{"formula": "monoclinic Ga1 O3 Sc1", "sg": "#12", "xc": "SevenNet-0 (machine-learned potential)", "volume [Å³/atom]": 12}
{"formula": "orthorhombic C5 Nb2 Si3", "sg": "#44", "xc": "PET-MAD-S 1.6 (machine-learned potential)", "volume [Å³/atom]": 12}
{"formula": "LiH", "sg": "Fm-3m", "measured": "volume 8.16 Å³/atom (diffraction)", "xc": "rSCAN", "volume [Å³/atom]": 8}
{"formula": "monoclinic ordered Hf₀.₂₅Ti₀.₅Zr₀.₂₅S₂", "sg": "#10", "xc": "PBE+D3(BJ)", "volume [Å³/atom]": 20}
{"formula": "hexagonal GaS (gallium monosulfide)", "sg": "#187", "measured": "GaS (P63/mmc): volume 21.57 Å³/atom (diffraction)", "xc": "LDA", "volume [Å³/atom]": 21}
{"formula": "triclinic Ag1 Ba2 Cu2 Na1 O4", "sg": "#2", "xc": "MACE-MPA-0 (machine-learned potential)", "volume [Å³/atom]": 19}
{"formula": "monoclinic Co1 Ir1 Si2", "sg": "#4", "xc": "PET-OMat-S (machine-learned potential)", "volume [Å³/atom]": 12}
{"formula": "monoclinic Hf1 O4 V1", "sg": "#4", "xc": "PET-OMat-S+D3(BJ) (machine-learned potential)", "volume [Å³/atom]": 10}
{"formula": "MgAgLuB6", "sg": "Amm2", "xc": "PET-OMAD-S (machine-learned potential)", "volume [Å³/atom]": 10}
{"formula": "zinc blende indium mononitride", "measured": "InN (P63mc): volume 15.39 Å³/atom (diffraction)", "xc": "RPBE", "volume [Å³/atom]": 16}
{"formula": "Pd2PtCo3O6", "sg": "C2/m", "xc": "PET-OMAD-S (machine-learned potential)", "volume [Å³/atom]": 10}
{"formula": "monoclinic YCl₃ (yttrium trichloride)", "sg": "#12", "measured": "volume 31.05 Å³/atom (diffraction)", "xc": "r²SCAN+D3(BJ)", "volume [Å³/atom]": 30}
{"formula": "tetragonal Cr1 Mn1 Te2", "sg": "#123", "xc": "PET-OMat-S (machine-learned potential)", "volume [Å³/atom]": 24}
{"formula": "AlInGa6P2As6", "sg": "Cm", "xc": "PBE+D3", "volume [Å³/atom]": 23}
{"formula": "rhombohedral ordered Ga₀.₂Al₀.₈P₀.₆Sb₀.₄", "sg": "#160", "xc": "SevenNet-0+D3(BJ) (machine-learned potential)", "volume [Å³/atom]": 23}
{"formula": "Li2LuBiS4", "sg": "C2/m", "xc": "PET-MAD-S 1.6 (machine-learned potential)", "volume [Å³/atom]": 20}
{"formula": "FePt2Ni", "sg": "C2/m", "xc": "EAM (force field)", "volume [Å³/atom]": 13}
{"formula": "tetragonal In2 Ni1", "sg": "#140", "xc": "r2SCAN", "volume [Å³/atom]": 19}
{"formula": "cubic ordered InSb₀.₂₅P₀.₇₅", "sg": "#215", "xc": "LDA", "volume [Å³/atom]": 27}
{"formula": "monoclinic Ni3 Pt2", "sg": "#12", "xc": "PBE", "volume [Å³/atom]": 13}
{"formula": "Ti2VFe3", "sg": "P-3m1", "xc": "PET-OMat-S (machine-learned potential)", "volume [Å³/atom]": 13}
{"formula": "W3S5Se", "sg": "Cm", "xc": "PBE+D3(BJ)", "volume [Å³/atom]": 18}
{"formula": "Cu3AgBr4", "sg": "P-43m", "xc": "PET-MAD-S 1.6 (machine-learned potential)", "volume [Å³/atom]": 24}
{"formula": "monoclinic ordered RuGe₀.₅Si₀.₅", "sg": "#4", "xc": "PET-OMat-S (machine-learned potential)", "volume [Å³/atom]": 14}